First-principles data

## tetragonal perovskite SrRuO₃ (space group I4/mcm), +1.2% uniaxial strain along [100]
PBEsol results
volume per atom: 12.0 Å^3/atom
experiment: unstrained SrRuO3 (Pnma): volume = 12.08 Å³/atom (diffraction)

## orthorhombic ordered Nb₀.₂₅Ta₀.₇₅Si (space group Pmmm), at 20 GPa
LDA results
density of states within about 0.2 eV of the Fermi energy: 0.396 states/eV per atom

## monoclinic PtFe (space group C2/m)
PBEsol results
magnetization M: 1.59 Bohr magnetons per atom
experiment: PtFe (L1_0, P4/mmm): saturation moment per atom = 1.7 μB (approximate value, magnetometry)

## tetragonal PbTiN₂ (space group P4/nmm), -2.4% biaxial strain in the (100) plane
PET-OMAD-S (machine-learned potential) results
strain energy per atom: 9.914 meV per atom
direction-averaged in-plane stress σip (positive for tension): -5.015 GPa

## orthorhombic RuWO₅ (space group Amm2), +1.5% biaxial strain in the (010) plane
CHGNet 0.3.0 (machine-learned potential) results
strain energy per atom: 5.849 meV per atom
direction-averaged in-plane stress σip (positive for tension): 4.770 GPa

## monoclinic InFeF₄ (space group C2/c)
r2SCAN results
magnetization M: 0.00 Bohr magnetons per atom

## trigonal ordered HgS₀.₈₇₅Se₀.₁₂₅ (space group P3m1)
SevenNet-l3i5 (machine-learned potential) results
volume per atom: 27.5 Å^3/atom

## monoclinic Ag₂CuSn (space group Pm)
PET-MAD-S 1.6 (machine-learned potential) results
bulk elastic modulus: 90 GPa

## ε-TiH2 (space group I4/mmm)
PBEsol results
E_f: -0.60 eV per atom
experiment: formation enthalpy = -144.3 kJ/mol, or -0.4985 eV/atom (298.15 K)

## orthorhombic TiV (space group Pmmn)
r2SCAN results
density of states within about 0.2 eV of the Fermi energy: 1.204 states/eV per atom

## rhombohedral ordered Mg₀.₅Zn₀.₅Se (space group R-3m)
LDA results
E_f: -0.86 eV per atom

## cubic NiSi₂ (space group Fm-3m), -2.4% uniaxial strain along [001], other dimensions held
LDA results
density of states within about 0.2 eV of the Fermi energy: 0.289 states/eV per atom
mean Fermi velocity ⟨vF⟩: 6.509 10⁵ m/s
strain energy per atom: 4.723 meV per atom
σ (uniaxial, tension positive): -5.061 GPa

## hexagonal AlLi (space group P-6m2), on the lattice of AlZn
PET-MAD-S 1.6 (machine-learned potential) results
frequency of the lowest Γ-point optical mode (negative values denote imaginary frequencies): 239.3 cm⁻¹

## rhombohedral ordered InSe₀.₅S₀.₅ (space group R3m)
PBE+D3(BJ) results
direction-averaged hole mass mh (harmonic mean): 0.170 m_e

## vacancy-ordered double perovskite Rb₂TiCl₆ (space group Fm-3m)
LDA results
volume per atom: 24.2 Å^3/atom
experiment: volume = 27.13 Å³/atom (diffraction)

## trigonal BAl₃P₂As₂ (space group P3m1)
GFN1-xTB (tight binding) results
frequency of the lowest Γ-point optical mode (negative values denote imaginary frequencies): 49.92 cm⁻¹

## monoclinic Li₄Mg₂SiGeO₈ (space group Pm)
MACE-MPA-0 (machine-learned potential) results
E_f: -2.52 eV per atom

## monoclinic ordered Ge₂.₅Si₀.₅N₄ (space group Pm)
HSE06@PBE results
calculated smallest valence-to-conduction band gap at the same k-point: 3.736 eV

## trigonal VSnSe₄ (space group P-3m1), -0.75% uniaxial strain along [11-20]
PBE+D3(BJ) results
density of states within about 0.2 eV of the Fermi energy: 0.422 states/eV per atom
spin polarization ratio near the Fermi energy: 68.71 %
maximum spin magnetic moment on a single atom: 1.238 μ_B
strain energy per atom: 0.266 meV per atom
σ (uniaxial, tension positive): -0.610 GPa

## rhombohedral SnGeSTe (space group R3m), -1.2% biaxial strain in the (0001) plane
PBEsol results
frequency of the lowest Γ-point optical mode (negative values denote imaginary frequencies): 71.65 cm⁻¹

## ilmenite-type LiNbO3 (space group R-3)
PBEsol results
volume per atom: 11.0 Å^3/atom
experiment: volume = 11.26 Å³/atom (diffraction)

## orthorhombic HgTe₂I (space group Pmma)
WC results
density of states within about 0.2 eV of the Fermi energy: 0.455 states/eV per atom

## hexagonal Pd₆GeSi₂ (space group P-6)
MACE-MPA-0 (machine-learned potential) results
remark: without LO-TO splitting
ω_max(Γ): 347 cm⁻¹

## orthorhombic WTiO₄ (space group Pmn2₁), +2.4% shear strain between [010] and [001]
PET-MAD-S 1.6 (machine-learned potential) results
strain energy per atom: 4.879 meV per atom
stress in shear: 6.042 GPa

## diopside (CaMgSi2O6) (space group C2/c), -1% biaxial strain in the (001) plane
PET-OMat-S (machine-learned potential) results
strain energy per atom: 1.460 meV per atom
direction-averaged in-plane stress σip (positive for tension): -2.090 GPa

## monoclinic Zr₂TiN₃ (space group P2₁/m)
SevenNet-0 (machine-learned potential) results
frequency of the lowest Γ-point optical mode (negative values denote imaginary frequencies): 119.5 cm⁻¹

## SnHfO3 (space group Pm-3m)
PBEsol results
bulk elastic modulus: 182 GPa

## W3MoSe7Te (space group P3m1)
GFN1-xTB (tight binding) results
single-crystal elastic constant C13: 13.54 GPa
single-crystal elastic constant C33: 94.29 GPa
single-crystal elastic constant C44: 17.63 GPa
Hill-averaged Poisson ratio: 0.211

## GaBP2 (space group P-4m2)
r2SCAN results
direction-averaged hole mass mh (harmonic mean): 0.264 m_e
Voigt–Reuss–Hill shear modulus: 85.44 GPa
Young's modulus (Voigt–Reuss–Hill average): 207.5 GPa
single-crystal elastic constant C11: 241.7 GPa
single-crystal elastic constant C12: 37.44 GPa

## rhombohedral ordered Ta₀.₂₅Nb₀.₇₅Co₂ (space group R3m), +3% biaxial strain in the (0001) plane
LDA results
density of states within about 0.4 eV of the Fermi energy: 1.585 states/eV per atom

## cubic SrHfO₃ (space group Pm-3m), at 5 GPa
B3LYP results
calculated energy band gap: 5.66 eV
experiment: SrHfO3 (cubic perovskite, Pm-3m) at ambient pressure: band gap = 6.1 eV

## tetragonal Li₂CaSrH₆ (space group P4/mmm)
PET-OMat-S (machine-learned potential) results
frequency of the lowest Γ-point optical mode (negative values denote imaginary frequencies): 89.44 cm⁻¹